First-principles data

According to HISS, the (10-11) surface of rhombohedral Ag2CaLi2As2 (R-3m) (film 7.5 angstroms in thickness) has a computed smallest direct gap of 0.990 eV. At the HISS level, an isolated sheet of monoclinic GaYI4 (C2/m) (3-layer) shows a computed smallest direct gap of 2.206 eV and a hole eff. mass (directional harmonic avg.) of 0.491 m0. According to rev-vdW-DF2, an isolated sheet of 2H-SnS2 (3-layer) has a computed smallest direct gap of 1.611 eV. In the lab, bulk SnS2 (P-3m1) shows a smallest direct gap of 2.88 eV (optical measurement). At the r2SCAN+rVV10 level, the (100) surface of orthorhombic SnCa2O4 (Pbam) (film 8.6 angstroms in thickness) shows a computed smallest direct gap of 2.069 eV. Experimentally, bulk SnCa2O4 (Pbam) has a band gap of 5.05 eV. According to HSE06, Ti2Pd2InBi (I-42d) has a computed smallest direct gap of 0.662 eV. At the HSE06 level, the (101) surface of Sr3Al2O6 (I4/mmm) (11.0 Å film) shows a computed smallest direct gap of 4.384 eV. Measurements on bulk Sr3Al2O6 (Pa-3) find a band gap of 6.3 eV. At the HSE06 level, the (100) surface of tetragonal TiBa2Se4 (I4/mmm) (film 4.9 angstroms in thickness) shows a computed smallest direct gap of 1.821 eV. At the HSE06 level, the (110) surface of tetragonal HfRb4Te4 (I-42m) (film 20.9 angstroms in thickness) shows a computed smallest direct gap of 3.014 eV. At the HISS level, SrHOI (P63mc) shows a computed smallest direct gap of 5.016 eV. According to TM, trigonal HgMgTe2 (P3m1) has a computed smallest direct gap of 0.546 eV. At the HSE06 level, the (110) surface of cubic PbRa2TeO6 (Fm-3m) (film 9.2 angstroms in thickness) shows a computed smallest direct gap of 1.981 eV. At the r2SCAN level, the (001) surface of monoclinic TiTl2Cl2Br4 (C2/m) (film 11.7 angstroms in thickness) shows a computed smallest direct gap of 1.905 eV. According to HSE03, ramsdellite TiO2 (Pnma) has a computed smallest direct gap of 3.925 eV. Experiment gives TiO2 (anatase, I41/amd) a smallest direct gap of 3.5 eV. At the HSEsol level, the (100) surface of tetragonal HgP2 (P43212) (film 7.9 angstroms in thickness) (remark: doubtful: the gap is so narrow that the bands may be crossed or inverted) shows a computed smallest direct gap of 0.157 eV. At the PBEsol level, the (100) surface of tetragonal InSrP (P4/nmm) (film 4.3 angstroms in thickness) shows a computed smallest direct gap of 0.183 eV. According to HSE06, the (11-20) surface of rhombohedral B4P2AsSb (R3m) (film 6.7 angstroms in thickness) has a computed smallest direct gap of 1.396 eV. According to vdW-DF-cx, the (11-20) surface of trigonal Mg2SrAs2 (P-3m1) (film 17.6 angstroms in thickness) has a computed smallest direct gap of 1.408 eV. At the HISS level, the (001) surface of tetragonal Ra2GeO4 (I4/mmm) (film 13.3 angstroms in thickness) shows a computed smallest direct gap of 3.632 eV. According to HSE06, the (110) surface of Mg2CdN2 (I4/mmm) (4.4 Å film) has a computed smallest direct gap of 1.492 eV. According to HSE06, the (11-20) surface of rhombohedral GaIn4AsSb4 (R3m) (film 9.0 angstroms in thickness) has a computed smallest direct gap of 1.291 eV. According to HSE06, the (010) surface of monoclinic AgRb2Cl7 (C2/m) (film 13.7 angstroms in thickness) has a computed smallest direct gap of 1.729 eV. At the mTASK level, the (001) surface of orthorhombic PdCs2H2 (Pnnm) (film 16.3 angstroms in thickness) (remark: doubtful: the result may have an error that comes from the set-up or the analysis) shows a computed smallest direct gap of 2.317 eV. According to HSE06, the (010) surface of monoclinic AlCuSTe (Cc) (film 7.9 angstroms in thickness) has a computed smallest direct gap of 2.551 eV. According to r2SCAN+D3(BJ), the (11-20) surface of rhombohedral PtY2Te (R-3m) (film 6.1 angstroms in thickness) (remark: doubtful: the gap is so narrow that the bands may be crossed or inverted) has a computed smallest direct gap of 0.103 eV.